DFT results

Crystal, Space group, System, measured, Theory, Remark, Mean atomic volume [Å^3/atom]
Ba2ZrPbO6, Fm-3m, +0.5% uniaxial strain along [111], -, r²SCAN, -, 15.3
wurtzite boron monophosphide, -, -, BP (F-43m): volume = 11.68 Å³/atom (diffraction), r²SCAN0, -, 11.5
SrPd2In, P6_3/mmc, -, -, HSE, -, 24.0
Cs2KTlF4, Cm, -, -, r²SCAN, -, 24.7
AlGeP, P3m1, -, -, GGA-PBEsol, -, 21.3
C15 ZrCo2, Fd-3m, -, volume = 13.89 Å³/atom (diffraction), SevenNet-0 (machine-learned potential), -, 13.8
FeSe, P63/mmc, -, volume = 17.02 Å³/atom (diffraction), OFR2, doubtful, 15.5
elemental ruthenium, R-3m, -, Ru (P63/mmc): volume = 13.55 Å³/atom (diffraction), r²SCAN, -, 13.5